compound & space group & method & bulk modulus B$_{0}$ [GPa] & expt. \\
\hline
Ba2Sr4Ca5 & C2/m & r²SCAN & 12 & - \\
Ta$_{2}$O$_{5}$ & #59 & r²SCAN & 215 & - \\
Ag$_{2}$GaGeTe$_{4}$ & #82 & r2SCAN+rVV10 & 45 & - \\
Co$_{3}$Ni & #11 & r²SCAN & 228 & - \\
SrCuSi$_{2}$ & #11 & r²SCAN & 76 & - \\
MgCu$_{4}$Al$_{8}$ & #139 & r²SCAN & 107 & - \\
WNiPt$_{6}$ & #139 & r²SCAN & 271 & - \\
Nb3B2 & P4/mbm & r²SCAN & 245 & - \\
ZnV2O6 & P-1 & r²SCAN & 97 & ZnV2O6 (monoclinic ambient phase, C2/m): bulk modulus 129 GPa (300 K, high-pressure synchrotron powder XRD) \\
KV$_{5}$S$_{8}$ & #8 & r²SCAN & 64 & - \\
CdSb$_{2}$ & #98 & r2SCAN+rVV10 & 36 & - \\
NaMgBi & #129 & r2SCAN+rVV10 & 27 & - \\
Mn$_{2}$Pd$_{9}$Cu & #123 & r²SCAN & 167 & - \\
NiCo$_{3}$O$_{8}$ & #166 & r2SCAN+U+rVV10 & 82 & - \\
LaYFe$_{2}$Ge$_{4}$ & #6 & r²SCAN & 88 & - \\
Zr$_{6}$Os$_{7}$Ga$_{16}$ & #225 & r²SCAN & 166 & - \\
Mg3Rh3As & R-3m & r²SCAN & 123 & - \\
LaRu$_{2}$CP & #63 & r²SCAN & 182 & - \\
La$_{4}$PtTeSe$_{2}$ & #10 & r2SCAN+rVV10 & 66 & - \\
Hf3Nb2Ga3 & P63/mcm & r²SCAN & 147 & - \\
Zn$_{3}$TeO$_{6}$ & #15 & r²SCAN & 152 & - \\
LuCuW2O8 & P2/c & r²SCAN & 120 & - \\
MnRu$_{2}$ & #12 & r²SCAN & 209 & - \\
CuGa$_{5}$ & #140 & r²SCAN & 75 & - \\